Task: estimate the PBEsol result for ZrNi2Si2 in Fmmm.
Answer: mean atomic volume 13 Å³ per atom
When ZrNi2Si2 (I4/mmm) is measured, the volume is 13.61 Å³/atom (diffraction).

Q: What does r2SCAN give for Y$_{2}$GeAs (001) in Cmcm (7.9 Å film)?
A: The WF is 3.3 eV.

Q: What does vdW-DF3-opt1 give for B2 YAl (110) (10.1 Å film)?
A: The WF is 3.5 eV.

Task: estimate the PBEsol+DMFT result for Ti$_{3}$VTe$_{8}$ in R$\bar{3}$m.
Answer: largest local d moment surviving at long times in the paramagnet 1.732 Bohr magnetons and largest instantaneous d-shell magnetic moment 2.414 Bohr magnetons

Task: estimate the r2SCAN+rVV10 result for a neutral La vacancy in LaFeCoB2 in I-4m2 (25-atom cell, from the pure elements).
Answer: E$_{form}$ 4.1 eV

Task: estimate the HSE12s result for Sc$_{3}$GeS$_{2}$ in P$\bar{3}$m1.
Answer: density of states within about 0.4 eV of the Fermi energy 0.307 states/eV per atom

Task: estimate the HSE06+D3(BJ) result for a neutral indium-site vacancy (V$_{In}$) (site 4 of 8) in In$_{8}$Te$_{2}$Se$_{3}$S$_{3}$ in Pm (32-atom cell).
Answer: computed maximum gap around the Fermi energy 1.282 eV and computed energy separation between the highest filled and lowest empty states 0.000 eV

Task: estimate the TM result for a sheet of Ga3SeS2 in Cm (2 layers) (remark: doubtful).
Answer: E$_{vac}$ − E$_{VBM}$ 5.6 eV

Task: estimate the PET-MAD-S 1.6 (machine-learned potential) result for Li$_{2}$RaGeTeSe$_{3}$ in Cm.
Answer: bulk modulus B 29 GPa

Task: estimate the r2SCAN result for a (010)-oriented film of ScPdAu$_{4}$ (about 9 Å thick (on the ordered crystal's own axes), with Ag for the outermost Au).
Answer: WF 4.3 eV

Task: estimate the vdW-DF2 result for a substitutional cadmium impurity at the platinum site (Cd$_{Pt}$) in fluorite-type PtSn$_{2}$ (1 in 8) (remark: doubtful).
Answer: density of states within about 0.4 eV of the Fermi energy 0.460 states/eV per atom

Task: estimate the PBEsol result for BaSr$_{3}$Pd in I4mm.
Answer: E$_{f}$ -0.3 eV per atom

Q: What does PBEsol give for RhCu$_{8}$ in I4/mmm?
A: The mean atomic volume is 12 Å³ per atom.

Q: What does PET-OMat-S (machine-learned potential) give for the (10-11) surface of Ta7Ir6 in R-3m (4.5 Å film)?
A: The surface energy σ is 2.7 J m⁻².

Task: estimate the HSE06 result for a neutral scandium-site vacancy (V$_{Sc}$) in ScHfZr$_{2}$N$_{4}$ in P2/m (32-atom cell).
Answer: density of states within about 0.4 eV of the Fermi energy 0.215 states/eV per atom

Task: estimate the HSE06 result for the (111) surface of Tl2ReCl6 in Fm-3m (22.5 Å film) (remark: not the ground state).
Answer: mean distance to the closest neighbouring atom 2.599 Å, slab thickness d between the centres of the outermost atoms 20.06 Å and separation of the closest pair of atoms 2.342 Å

Q: What does r2SCAN give for a substitutional bismuth impurity at the tellurium site (Bi$_{Te}$) in Li$_{8}$N$_{2}$Te in I4$_{1}$md (1 in 4) (remark: doubtful: the moment doesn't fit the electron count, so bands are partly filled on this k-mesh)?
A: The total spin magnetic moment of the cell is 0.680 Bohr magnetons and the largest local spin magnetic moment μ$_{spin}$ is 0.104 Bohr magnetons.

Task: estimate the r2SCAN result for SrCaAu$_{4}$Al$_{2}$ in C2/m.
Answer: density of states within about 0.4 eV of the Fermi energy 0.399 states/eV per atom and alloy formation enthalpy from the P63/mmc parent compounds CaAu$_{2}$Al and SrAu$_{2}$Al 13.77 meV/atom

Task: estimate the LDA result for Ni$_{7}$Cu$_{2}$ (11$\bar{2}$0) in P$\bar{3}$1m (4.3 Å film).
Answer: computed band-gap energy 0.0 eV

Task: estimate the r2SCAN+rVV10 result for a substitutional indium impurity at the germanium site (In$_{Ge}$) in germanium disulfide (GeS$_{2}$) in P4$_{2}$/nmc (1 in 18).
Answer: largest local spin magnetic moment μ$_{spin}$ 0.057 Bohr magnetons

Q: What does SevenNet-l3i5 (machine-learned potential) give for Ti3Zn2Ga in P4/mmm?
A: The mean atomic volume is 16 Å³ per atom.

Q: What does MACE-MPA-0 (machine-learned potential) give for Cd3SnTe4 in Pm-3m?
A: The shear modulus (VRH average) is 20.15 GPa, the E$_{VRH}$ is 52.06 GPa, the ω$_{max}$(Γ) of the simulation cell is 89.24 cm-1, the alloy formation enthalpy from the Fm$\bar{3}$m parent compounds SnTe and CdTe is -7.724 meV/atom, the VRH Poisson's ratio is 0.291 and the polycrystalline longitudinal sound velocity is 3.183 km s⁻¹.

Task: estimate the HSEsol result for a neutral ruthenium-site vacancy (V$_{Ru}$) (site 1 of 3) in Y$_{4}$Ru$_{3}$Rh in P4/mmm (32-atom cell).
Answer: density of states within about 0.4 eV of the Fermi energy 0.512 states/eV per atom

Q: What does HISS+SOC give for a (11-20) film of Mg2YAs2 (about 11 Å thick (on the ordered crystal's own axes))?
A: The density of states within about 0.2 eV of the Fermi energy is 0.382 states/eV per atom.